{"formula": "C18H10Cl2O2S2", "sg": "P-1", "case": "at 2 GPa", "xc": "rVV10", "cell volume per atom [A^3/atom]": 10.0, "experiment": "C18H10Cl2O2S2 (P-1) at ambient pressure: volume = 11.20 Å³/atom (130 K, diffraction)"}
{"formula": "TaW₂", "sg": "P6₃/mmc", "xc": "PBEsol", "cell volume per atom [A^3/atom]": 17.1}
{"formula": "Cd₆SSeTe₄", "sg": "P3m1", "xc": "SCAN", "cell volume per atom [A^3/atom]": 32.0}
{"formula": "B₄NP₂As", "sg": "P3m1", "xc": "r²SCAN", "cell volume per atom [A^3/atom]": 10.8}
{"formula": "Ni₈AgAu₃", "sg": "P-6m2", "xc": "optPBE-vdW", "cell volume per atom [A^3/atom]": 13.7}
{"formula": "CrCo", "sg": "P-6m2", "xc": "r²SCAN", "cell volume per atom [A^3/atom]": 10.6}
{"formula": "anatase TiO₂", "sg": "I4₁/amd", "xc": "MACE-MPA-0 (machine-learned potential)", "cell volume per atom [A^3/atom]": 11.8, "experiment": "volume = 11.36 Å³/atom (diffraction)"}
{"formula": "SrCaPt₄Sb₄", "sg": "P4mm", "xc": "r²SCAN", "cell volume per atom [A^3/atom]": 23.1}
{"formula": "RaIrPtSe₆", "sg": "P312", "xc": "r²SCAN", "cell volume per atom [A^3/atom]": 29.8}
{"formula": "HfZr₂CrN₄", "sg": "C2", "xc": "PBEsol", "cell volume per atom [A^3/atom]": 11.0}
{"formula": "C₆H₈N₂O₂", "sg": "P2₁/c", "case": "+1.2% biaxial strain parallel to (001)", "xc": "rVV10", "cell volume per atom [A^3/atom]": 8.6, "experiment": "unstrained C6H8N2O2 (P21/c): volume = 9.13 Å³/atom (100 K, diffraction)"}
{"formula": "LiZrIrSn", "sg": "F-43m", "xc": "PET-OMAD-S (machine-learned potential)", "cell volume per atom [A^3/atom]": 16.6}
{"formula": "LaCeCu₂Si₂", "sg": "P-3m1", "xc": "SevenNet-0 (machine-learned potential)", "cell volume per atom [A^3/atom]": 20.6}
{"formula": "NdBr₃", "sg": "Cmcm", "xc": "rev-vdW-DF2", "cell volume per atom [A^3/atom]": 29.5}
{"formula": "In₃GaP₄", "sg": "R-3m", "case": "pressure: 6 GPa", "xc": "PET-MAD-S 1.6 (machine-learned potential)", "cell volume per atom [A^3/atom]": 18.5}
{"formula": "Ag₂HgSnSe₄", "sg": "Pmn2₁", "case": "-1% [001] uniaxial strain", "xc": "PBEsol", "cell volume per atom [A^3/atom]": 27.3, "experiment": "unstrained Ag2HgSnSe4 (Pmn21): volume = 27.13 Å³/atom (diffraction)"}